First-principles data

| crystal | symmetry | case | theory | remark | ionization potential [eV] | experimental value |
|---|---|---|---|---|---|---|
| trigonal Cd2 S1 Se1(11$\bar{2}$0) | P3m1 | 8.6 Å thick layer | LDA | - | 6.23 | - |
| SnGeO4 | Cmmm | (100) surface, 9.8 Å film | PBE | - | 7.72 | - |
| orthorhombic titania(010) | Pnma | 9.2 Å thick layer | LDA | - | 7.64 | TiO2 (phase not stated): ionisation energy 7.3 eV |
| theta-Al2O3 | C2/m | (001) surface, 5.5 Å film | PBE | - | 6.54 | - |
| trigonal Ga2 In1 Sb3(11$\bar{2}$0) | P3m1 | 8.8 Å thick layer | revPBE+D3 | - | 4.36 | - |
| strontium fluoride | - | (111)-oriented slab, thickness of about 10 Å, with substitution of the outermost F by H | PBE | - | 5.57 | - |
| monoclinic S1 Se1 Zr1 | Cm | nanosheet, 2 ML | r2SCAN | doubtful | 6.35 | - |
| YScN2 | - | (110) film, about 10 Å thick ({100} on the underlying cubic axes) | PBE | - | 3.14 | - |
| t-hafnia(100) | - | 5.4 Å thick layer | PBEsol | - | 4.85 | - |
| alpha-germanium monoselenide | - | nanosheet, 2 ML | PBE | - | 4.50 | GeSe (orthorhombic (GeS-type, Pnma)): ionisation energy 5.47 eV (photoemission) |
| calcium fluoride | - | (111)-oriented slab, thickness of about 9 Å, with substitution of the outermost F by Br | r2SCAN | - | 7.84 | - |
| 2H-vanadium ditelluride | P6$_{3}$/mmc | nanosheet, 1 layer thick | rev-vdW-DF2 | - | 5.25 | - |